{"compound": "orthorhombic TiGe2O6", "space_group": "C222", "method": "r²SCAN", "average volume per atom [Å³ per atom]": 17.7}
{"compound": "monoclinic ordered Sb2Se0.5Te2.5", "space_group": "P2/m", "method": "r²SCAN+D3(BJ)", "average volume per atom [Å³ per atom]": 31.8}
{"compound": "tetragonal ordered NaAgSe0.5Te0.5", "space_group": "P4mm", "method": "PET-MAD-S 1.6 (machine-learned potential)", "average volume per atom [Å³ per atom]": 23.8}
{"compound": "gamma-CuBr", "method": "GGA-PBE", "average volume per atom [Å³ per atom]": 23.4, "measured": "volume = 23.09 Å³/atom (diffraction)"}
{"compound": "orthorhombic BaSrTiSnO6", "space_group": "Pmmm", "method": "SevenNet-0+D3(BJ) (machine-learned potential)", "average volume per atom [Å³ per atom]": 13.2}
{"compound": "cubic Pd", "space_group": "Fm-3m", "method": "GGA-PBE", "average volume per atom [Å³ per atom]": 15.3, "measured": "volume = 14.71 Å³/atom (diffraction)"}
{"compound": "tetragonal LaPd2Sb2", "space_group": "P4/nmm", "method": "r²SCAN", "average volume per atom [Å³ per atom]": 23.0}
{"compound": "orthorhombic ordered In0.5Al0.25Ga0.25P0.75As0.25", "space_group": "Pmm2", "method": "r²SCAN", "average volume per atom [Å³ per atom]": 23.5}
{"compound": "hexagonal Na6SbBi", "space_group": "P-6m2", "method": "GGA-PBEsol", "average volume per atom [Å³ per atom]": 29.6}
{"compound": "orthorhombic InTaO4", "space_group": "Cmcm", "method": "PET-MAD-S 1.6 (machine-learned potential)", "average volume per atom [Å³ per atom]": 14.8, "measured": "InTaO4 (P2/c): volume = 11.98 Å³/atom (diffraction)"}
{"compound": "hexagonal GaVC2", "space_group": "P6_3mc", "method": "MACE-MPA-0 (machine-learned potential)", "average volume per atom [Å³ per atom]": 12.1}
{"compound": "Cs2CaZnBr6", "space_group": "Fm-3m", "method": "GGA-PBE", "average volume per atom [Å³ per atom]": 34.4}
{"compound": "cubic CsRbSnI6", "space_group": "F-43m", "method": "MACE-MPA-0 (machine-learned potential)", "average volume per atom [Å³ per atom]": 47.3}
{"compound": "Ba2GeSi", "space_group": "Amm2", "method": "GGA-PBEsol", "average volume per atom [Å³ per atom]": 31.1}
{"compound": "W2MoN3", "space_group": "P-6m2", "method": "SevenNet-l3i5 (machine-learned potential)", "average volume per atom [Å³ per atom]": 10.4}
{"compound": "tetragonal NiCu2", "space_group": "I4/mmm", "method": "GGA-PBEsol", "average volume per atom [Å³ per atom]": 11.0}